## rutile TiO2(110) surface (#136), 9.7 Å thick
LDA results
ionization energy: 7.74 eV
observed: ionisation energy 8.2 eV ((110) face)